Simulation summary

| crystal | space group | case | method | remark | result | lab value |
|---|---|---|---|---|---|---|
| Ba2MnO3 | P-3m1 | at 16 GPa | PBEsol+DMFT | - | maximum dynamically screened moment of a d shell in the paramagnetic state 4.847 μ_B; largest instantaneous d-shell magnetic moment 4.862 μ_B | - |
| trigonal TaNbSi₃C₅ | No. 156 | uniaxial strain ε = +1% along [1-100] | r2SCAN meta-GGA | - | theoretical VBM–CBM gap 0.00 eV | - |
| trigonal Hf₂MoSe₃Te₃ | No. 156 | - | rev-vdW-DF2 | - | density of states N(E) averaged over approximately EF ± 0.2 eV 0.309 states/eV per atom | - |
| rhombohedral NaGaTe₂ | No. 166 | fixed NaScTe₂ cell | GGA-PBEsol | doubtful | density of states N(E) averaged over approximately EF ± 0.2 eV 0.349 states/eV per atom | - |
| rhombohedral CoRhCl₆ | No. 148 | pressure: 3 GPa | revTPSS | - | density of states N(E) averaged over approximately EF ± 0.2 eV 0.880 states/eV per atom; spin polarization ratio near the Fermi energy -9.19 %; maximum local spin moment 2.439 μ_B | - |
| cubic Mo₄Cr₃WMn₄In₄ | No. 215 | - | TM | doubtful | net magnetization 0.51 μ_B/atom | - |
| tetragonal Al₄GeSb₂Se | No. 121 | - | r2SCAN meta-GGA | - | theoretical smallest valence-to-conduction band gap at the same k-point 1.105 eV | - |
| monoclinic GaInAl₂N₄ | No. 12 | uniaxial strain ε = -0.75% along [001] | HSE06 hybrid DFT | - | V/N 9.6 A^3/atom | - |
| tetragonal MgHg₂ZnTe₄ | No. 115 | uniaxial strain ε = -0.5% along [001] | r2SCAN meta-GGA | - | V/N 33.2 A^3/atom | - |
| tetragonal Hg₂CdTe₃ | No. 139 | - | r2SCAN meta-GGA | - | V/N 28.3 A^3/atom | - |
| monoclinic ScGaInYN₄ | No. 6 | - | PET-OMat-S (machine-learned potential) | - | G_VRH 45.57 GPa; VRH Young's modulus 121.6 GPa; Poisson's ratio νH in the Hill approximation 0.334; longitudinal wave velocity of the polycrystalline aggregate 5.968 km/s; transverse elastic wave velocity in the polycrystal 2.977 km/s; Debye temperature from elastic constants 402.2 K | - |
| monoclinic Ba₂Si₃O₈ | No. 4 | (001) plane strained biaxially by +1.5% | PBEsol+D3(BJ) | - | V/N 15.2 A^3/atom | unstrained Ba2Si3O8 (P21): volume 15.67 Å³/atom (diffraction) |
| BaYFe2O5 | P4/mmm | - | GGA-PBEsol | not the ground state | net magnetization 0.77 μ_B/atom | - |
| monoclinic AgP₃O₈ | No. 12 | - | DD-r²SCANH | - | absorption edge at α = 10 μm⁻¹ 9.810 eV; power reflection coefficient at 589 nm 4.952 %; refractive index n (λ = 589 nm) 1.572; extinction coefficient k at 589 nm 0.000; refractive index n (λ = 193 nm) 1.672; extinction coefficient k at 193 nm 0.000 | - |
| NbWMo2Rh2 | Imm2 | - | TM | - | density of states N(E) averaged over approximately EF ± 0.2 eV 0.884 states/eV per atom | - |
| tetragonal MgZrF₆ | No. 123 | (001) plane strained biaxially by +2.4% | HSE06 hybrid DFT | doubtful | first-shell Mg bond distance (max.) 2.129 Å | - |
| monoclinic MgCd₂Zn₂O₅ | No. 5 | - | GGA-PBEsol | - | power reflection coefficient at 589 nm 13.64 %; refractive index n (λ = 589 nm) 2.053; extinction coefficient k at 589 nm 0.434; refractive index n (λ = 193 nm) 2.009; extinction coefficient k at 193 nm 0.603 | - |
| monoclinic Hf₄N₃ | No. 12 | - | r2SCAN meta-GGA | - | density of states N(E) averaged over approximately EF ± 0.2 eV 0.344 states/eV per atom | - |
| Ni2AgCu3Al2 | R3m | - | GGA-PBEsol | - | density of states N(E) averaged over approximately EF ± 0.2 eV 0.393 states/eV per atom | - |
| BaSnO3 | R-3 | at 15 GPa | rigid-ion Morse (force field) | - | V/N 14.5 A^3/atom | BaSnO3 (Pm-3m) at ambient pressure: volume 13.87 Å³/atom (diffraction) |
| hexagonal Hf₂CSb | No. 194 | - | GGA-PBEsol | - | V/N 16.9 A^3/atom | - |
| orthorhombic Hf₃B₄ | No. 71 | pressure: 10 GPa | HSEsol | - | density of states N(E) averaged over approximately EF ± 0.2 eV 0.211 states/eV per atom | - |
| trigonal PbZnS₂O₈ | No. 147 | - | MACE-MPA-0 (machine-learned potential) | - | formation energy from the elements -1.58 eV per atom | - |
| SrIrIn | Pnma | - | DFT-LDA | - | formation energy from the elements -0.40 eV per atom | - |
| Ag2Sn3GeTe6 | C2/m | - | GGA-PBEsol | - | theoretical VBM–CBM gap 0.00 eV | - |
| tetragonal MnCo₃Pd₂Ni₂ | No. 115 | - | PBEsol+DMFT | - | maximum dynamically screened moment of a d shell in the paramagnetic state 3.682 μ_B; largest instantaneous d-shell magnetic moment 3.817 μ_B | - |
| CdNi5 | P-62m | - | PBEsol+DMFT | - | maximum dynamically screened moment of a d shell in the paramagnetic state 0.309 μ_B; largest instantaneous d-shell magnetic moment 1.016 μ_B; mass enhancement m*/m 2.307 | - |
| rhombohedral ScInS₂ | No. 160 | - | HSE06 hybrid DFT | - | formation energy from the elements -1.44 eV per atom | - |
| rhombohedral MgSc₂HfO₆ | No. 148 | - | SevenNet-l3i5 (machine-learned potential) | - | bulk modulus B 118 GPa | - |
| U3O8 | Cmmm | started as C222 | HSE12s | doubtful: it includes the strain energy of another functional's geometry | total energy with respect to the Cmmm structure 0.01 meV atom⁻¹ | - |
| hexagonal LiB | No. 194 | fixed RhB cell | GGA-PBEsol | doubtful; without LO-TO splitting | highest-frequency Γ mode without LO–TO splitting 628 cm⁻¹ | - |
| triclinic C₂₂H₁₈Cl₂N₂Pd | No. 2 | pressure: 6 GPa | r²SCAN+D3(BJ) | - | first-shell Pd bond distance (max.) 1.997 Å; volumetric strain -19.10 % | - |